Calculated properties

We ran r2SCAN on AgNa4Cl5 (space group Immm) and found that its computed direct gap E<sub>g</sub>,dir is 3.741 eV. We ran GAM on CO<sub>2</sub> (carbon dioxide) (space group P4<sub>2</sub>/mnm) (starting from the P41212 structure) (remark: doubtful: it includes the strain energy of another functional's geometry) and found that its formation energy per atom is -1.3 eV per atom. We ran r2SCAN on ZrCu<sub>2</sub>Pb (space group P6<sub>3</sub>/mmc) and found that its cell volume per atom is 18 A^3/atom. We ran r2SCAN on Mo<sub>5</sub>Ge<sub>3</sub> (space group I4/mcm) (under uniaxial strain of +0.75% in the [001] direction) and found that its density of electronic states g(E) within roughly 0.4 eV on either side of the Fermi level is 0.645 states/eV per atom, its strain energy is 0.801 meV/atom and its stress along the uniaxial loading direction (positive for tension) is 2.207 GPa. We ran r2SCAN on SrPb<sub>2</sub>SnTe<sub>3</sub>S (space group Pm) (under uniaxial strain of +1% in the [100] direction) and found that its hole effective mass (harmonic mean over directions) is 0.156 m_e, its strain energy is 0.311 meV/atom and its stress along the uniaxial loading direction (positive for tension) is 0.313 GPa. We ran PBEsol on Ni<sub>3</sub>Pd<sub>3</sub>Sn<sub>2</sub> (space group P2<sub>1</sub>/m) and found that its computed E<sub>g</sub> is 0.0 eV. When TlH<sub>2</sub>N (space group P2<sub>1</sub>/m) is calculated with rev-vdW-DF2, the cell volume per atom is 14 A^3/atom. When Ba<sub>4</sub>YBiO<sub>8</sub> (space group Cmmm) (at the lattice parameters of Ba<sub>4</sub>YSbO<sub>8</sub>) is calculated with r2SCAN, the computed E<sub>g</sub> is 2.4 eV. When ZnS (10-layer polytype, P63mc) is measured, the volume is 19.76 Å³/atom (diffraction). When ZnS (zinc sulfide) (space group Cmcm) is calculated with rVV10, the cell volume per atom is 19 A^3/atom. When Mn<sub>5</sub>Fe (space group Cm) ((100) in-plane biaxial strain of -0.8%) is calculated with PBEsol, the cell volume per atom is 10 A^3/atom. When OsS<sub>2</sub>Br<sub>12</sub> (space group C2/m) (pressure: 1 GPa) is calculated with HISS, the computed E<sub>g</sub> is 1.8 eV. When Na<sub>2</sub>HgBr<sub>4</sub> (space group Cmmm) is calculated with PBEsol, the cell volume per atom is 29 A^3/atom. We ran GFN1-xTB (tight binding) on GaAl<sub>3</sub>SbPAs<sub>2</sub> (space group Amm2) and found that its cell volume per atom is 23 A^3/atom. We ran PBEsol on CoRu<sub>2</sub>Fe (space group P4/mmm) and found that its crystal density is 11.24 g cm⁻³, its average nearest-neighbor distance is 2.541 Å, its lattice constant a is 2.556 Å, its lattice constant c is 7.169 Å and its average nearest-neighbor distance at the 12-coordinate Fe site is 2.544 Å. We ran r²SCAN+SOC on Ta<sub>8</sub>Si (space group I4/mmm) and found that its formation energy per atom is -0.1 eV per atom. When Ni<sub>2</sub>AgSn (space group Ama2) (pressure: 4 GPa) is calculated with HSE06, the cell volume per atom is 14 A^3/atom.